formula, symmetry, functional, volume [Å³/atom], measured
tetragonal CrGeNbO6, "P4_2nm, No. 102", r2SCAN+U, 10.4, -
trigonal K2LiAlF6, "P-3m1, No. 164", r2SCAN0, 12.0, volume = 12.52 Å³/atom (diffraction)